{"compound": "Au", "space_group": "Fm-3m", "system": "(311) surface, 13.8 Å film", "method": "PBE+D3(BJ)", "theoretical bandgap [eV]": 0.00, "experimental value": "bulk Au (Fm-3m): band gap 0 eV (a metal, no gap)"}
{"compound": "ordered In0.5Al1.5O3", "space_group": "No. 146", "method": "HSE06@PBE", "theoretical bandgap [eV]": 5.65}
{"compound": "ordered Hf0.5Zr0.5O2(010) surface", "space_group": "No. 65", "system": "slab thickness = 10.4 Å", "method": "GGA-PBE", "theoretical bandgap [eV]": 2.75}
{"compound": "GeC7", "space_group": "No. 215", "method": "HSE", "theoretical bandgap [eV]": 3.40}
{"compound": "Li3PS4", "space_group": "I-42m", "method": "r2SCAN+rVV10", "theoretical bandgap [eV]": 3.13}
{"compound": "ordered Zr0.5Ti0.5O2(100) surface", "space_group": "No. 119", "system": "slab thickness = 3.9 Å", "method": "HSE", "theoretical bandgap [eV]": 5.34, "experimental value": "bulk Zr0.5Ti0.5O2 (alloy, Pbcn): band gap 3.65 eV (diffuse reflectance at room temperature)"}
{"compound": "Pb2ZrSnO6", "space_group": "P4mm", "method": "r²SCAN", "theoretical bandgap [eV]": 2.82}
{"compound": "Cd2PCl", "system": "(11-20) film, ~9 Å thick, indexed on the ordered crystal's axes, outermost P replaced by Bi", "method": "HSE06@PBE", "theoretical bandgap [eV]": 1.35}